non-SCC DFTB (tight binding) predicts that w-BN (biaxial ε∥ = +1%, (11-20) plane) has a cell volume per atom of 6 Å³/atom. In experiments on unstrained BN (F-43m), the volume is 5.91 Å³/atom (diffraction).

MACE-MPA-0 (machine-learned potential) gives ScNbN2Cl2 [P-6m2] a cell volume per atom of 18 Å³/atom.

SevenNet-l3i5 (machine-learned potential) gives BaAg2SnS4 [I222] a cell volume per atom of 26 Å³/atom. Experiment gives it a volume of 24.78 Å³/atom (diffraction).

rSCAN gives Sn2Ge5Si [P3m1] a cell volume per atom of 26 Å³/atom.

MACE-MPA-0 (machine-learned potential) gives ZrTaTi6Si8 [Pmm2] (at a pressure of 8 GPa) a cell volume per atom of 14 Å³/atom.

SevenNet-0 (machine-learned potential) gives ZnCd2WN4 [Pc] (biaxial ε∥ = +1.5%, (001) plane) a cell volume per atom of 15 Å³/atom.

GGA-PBE predicts that HfSiO4 [P-4m2] has a cell volume per atom of 10 Å³/atom. Experimentally, HfSiO4 (I41/amd) has a volume of 10.73 Å³/atom (diffraction).

PBE+D3(BJ) gives AlBNAs [P-6m2] (biaxial ε∥ = +0.5%, (0001) plane) a cell volume per atom of 15 Å³/atom.

r²SCAN gives SiGeO4 [I4_1md] (uniaxial [001] strain of -2%) a cell volume per atom of 8 Å³/atom.

GGA-PBE predicts that CaFe2S4 [I4_1/amd] (at a pressure of 6 GPa) has a cell volume per atom of 16 Å³/atom.

PET-MAD-S 1.6 (machine-learned potential) predicts that YGa2AlN4 [I-4m2] has a cell volume per atom of 11 Å³/atom.

PBE+D3(BJ) gives NbReS4 [P-6m2] a cell volume per atom of 18 Å³/atom.

GGA-PBEsol gives LaCu2Si2 [I4/mmm] a cell volume per atom of 17 Å³/atom.

GGA-PBE gives Pt3Cu [Pmmm] (uniaxial [001] strain of -2.4%) a cell volume per atom of 15 Å³/atom.

PET-MAD-S 1.6 (machine-learned potential) predicts that SrPbZrTiO6 [Pmm2] (uniaxial [001] strain of -1.5%) has a cell volume per atom of 13 Å³/atom.

PBE+D3(BJ) gives CdPTe3 [C2/m] (+3.6% biaxial strain in the (001) plane) a cell volume per atom of 31 Å³/atom.

Stillinger-Weber (force field) predicts that CdZn3S4 [P-43m] has a cell volume per atom of 21 Å³/atom.

PET-OMat-S (machine-learned potential) predicts that InGa5N6 [R3] (biaxial ε∥ = +0.8%, (11-20) plane) has a cell volume per atom of 13 Å³/atom.

GGA-PBEsol gives ZrTiO4 [P-4m2] (at a pressure of 5 GPa) a cell volume per atom of 10 Å³/atom.

GGA-PBEsol predicts that Cd4ZnTe5 [R3m] has a cell volume per atom of 33 Å³/atom.

GFN1-xTB (tight binding) gives rock-salt PbSe [Fm-3m] (+0.8% biaxial strain in the (001) plane) a cell volume per atom of 26 Å³/atom. Experimentally, unstrained PbSe (Fm-3m) has a volume of 28.67 Å³/atom (298 K, diffraction).

GFN1-xTB (tight binding) gives SiSn [R3m] a cell volume per atom of 27 Å³/atom.

PET-MAD-S 1.6 (machine-learned potential) gives TaVSe5 [I4mm] (at a pressure of 1 GPa) a cell volume per atom of 36 Å³/atom.

r²SCAN gives orthorhombic tridymite (SiO2) [C222_1] (biaxial ε∥ = +1%, (001) plane) a cell volume per atom of 15 Å³/atom. Measurements on unstrained SiO2 (C2221) find a volume of 15.08 Å³/atom (diffraction).